* hexagonal LiZnC12 (P6/mmm, #191): PBE density of states within about 0.4 eV of the Fermi level 0.133 states/eV per atom, elastic constant C11 593.1 GPa, elastic constant C12 96.39 GPa, elastic constant C13 -0.17 GPa, elastic constant C33 2.32 GPa, elastic constant C44 0.10 GPa
* monoclinic ordered AlP0.375As0.625 (Cm, #8), ordered Cm structure with 33% unlike-atom pairs: WC (remark: doubtful: it includes the strain energy of another functional's geometry) energy relative to the Cm order with 46% unlike pairs -0.013 meV/atom
* tetragonal Sr2HfMnO6 (P4/mmm, #123), uniaxial strain ε = -3% along [001]: PBEsol (remark: not the ground state; doubtful) density of states within about 0.2 eV of the Fermi level 0.211 states/eV per atom, spin polarisation near the Fermi level 95.13 %
* orthorhombic Pb2SnHfS6 (Amm2, #38), at the lattice parameters of Pb2SnTiS6: PBE (remark: doubtful) hole mass (harmonic mean over directions) 1.639 m_e
* trigonal ordered MoSSe0.5Te0.5 (P3m1, #156): r2SCAN (remark: doubtful: it includes the strain energy of another functional's geometry) formation energy -0.72 eV/atom
* BaCaTi2O6 (P4mm), -1% biaxial strain in the (001) plane: PBE energy relative to the unstrained cell 0.673 meV/atom, mean in-plane stress, positive in tension -0.893 GPa
* hexagonal ordered PdSe0.5Te0.5 (P-6m2, #187): PET-MAD-S 1.6 (machine-learned potential) lowest optical phonon at the zone centre (negative if imaginary) 73.28 cm⁻¹
* Pt3TeSSe4, atomically thin sheet, uniaxial ε = +1.6% along the shortest lattice translation: PBEsol (remark: doubtful) electron affinity 4.59 eV
* orthorhombic BiPSe4 (Cmcm, #63): SCAN calculated smallest direct gap 0.643 eV
* orthorhombic ordered Sn1.5Ge0.5SiN4 (Imm2, #44), under +3.38% shear between [001] and [010]: PBEsol calculated smallest direct gap 0.802 eV
* hexagonal ordered Ta0.5Nb0.5Co2 (P-6m2, #187), biaxially strained by +1.6% in the (0001) plane, cell otherwise fixed: PBE (remark: doubtful) energy relative to the unstrained cell 8.666 meV/atom
* monoclinic Sn5C3 (Cm, #8): PET-OMat-S (machine-learned potential) lowest optical phonon at the zone centre (negative if imaginary) 28.80 cm⁻¹
* Pb2HfTiO6 (P4/mmm): PBEsol calculated band gap 1.61 eV
* trigonal NbSi3C2Ge2 (P3m1, #156): PET-MAD-S 1.6 (machine-learned potential) elastic constant C44 32.43 GPa, Poisson's ratio (Hill average) 0.331, longitudinal speed of sound in a polycrystal 6.356 km/s, transverse speed of sound in a polycrystal 3.194 km/s, elastic Debye temperature 421.8 K
* rhombohedral TlSbO3 (R-3, #148): PBE (remark: doubtful: it includes the strain energy of another functional's geometry) formation energy -1.26 eV/atom
* rhombohedral CoNiSi2P2 (R3m, #160): MACE-MPA-0 (machine-learned potential) (remark: without LO-TO splitting) highest zone-center phonon 306 cm-1
* YSe (Fm-3m), on the lattice of YS: LDA density of states at the Fermi level 0.414 states/eV per atom, mean Fermi velocity 9.830 10⁵ m/s
* orthorhombic HfSiO4 (Cmmm, #65): PBEsol formation energy -3.06 eV/atom [experiment: HfSiO4 (I41/amd): formation enthalpy -2050 kJ/mol (powder, 298 K, drop solution calorimetry)]
* Pb3GeSSe2Te, sheet, +1.5% uniaxial strain along a shortest lattice vector: PBEsol (remark: doubtful) electron affinity 3.74 eV
* monoclinic TaRuSe4 (P21/c, #14): PBE density of states within about 0.4 eV of the Fermi level 0.599 states/eV per atom
* tetragonal PbAl2HfO6 (I-42m, #121): PBE (remark: doubtful: it includes the strain energy of another functional's geometry) formation energy -2.58 eV/atom
* Mn5S4Se (Cm), on the lattice of Cd5S4Se: PBEsol mean distance to the nearest neighbour 2.530 Å, mean distance from the Mn site to its 4 nearest neighbours 2.550 Å
* orthorhombic CoAg (Cmmm, #65): PBE magnetic moment 0.90 μB/atom
* tetragonal LiFeNbO4 (P4322, #95): PBE+U largest spin moment on one atom 3.720 μB